First-principles data

Crystal & Space group & Case & Method & Remark & Result & experiment \\
\hline
Zr₂PbAsTe₂ & P4̄m2 & - & vdW-DF3-opt1 & - & mean atomic volume 23.6 Å³/atom & - \\
fluorite CdF2 & Fm-3m & - & HSE06+D3(BJ) & - & theoretical minimum direct energy gap 5.693 eV & smallest direct gap 8.7 eV \\
CaMg₇O₈ & P3m1 & - & DFT (PBEsol) & without LO-TO splitting & highest phonon wavenumber at q = 0 (without LO–TO splitting) 574 cm^-1 & - \\
marcasite-type RuAs₂ & Pnnm & +3% strain along the [001] axis, no transverse cell relaxation & DFT (PBEsol) & - & theoretical minimum direct energy gap 0.746 eV & - \\
YPdZnGe₂ & I4̄m2 & - & r²SCAN+SOC & - & electronic density of states near the Fermi level (within about 0.2 eV) 0.198 states/eV per atom & - \\
La₂TeSeS & P2/m & - & PET-OMat-S+D3(BJ) (machine-learned potential) & - & mean atomic volume 32.4 Å³/atom & - \\
Bi₄S₅Te & C2/m & - & PET-OMAD-S (machine-learned potential) & without LO-TO splitting & highest phonon wavenumber at q = 0 (without LO–TO splitting) 272 cm^-1 & - \\
Cd₈S₆SeTe & R3m & uniaxial strain ε = +1% along [0001] & PET-OMAD-S (machine-learned potential) & - & energy relative to the unstrained structure 0.539 meV atom⁻¹; σ (uniaxial, tension positive) 0.655 GPa & - \\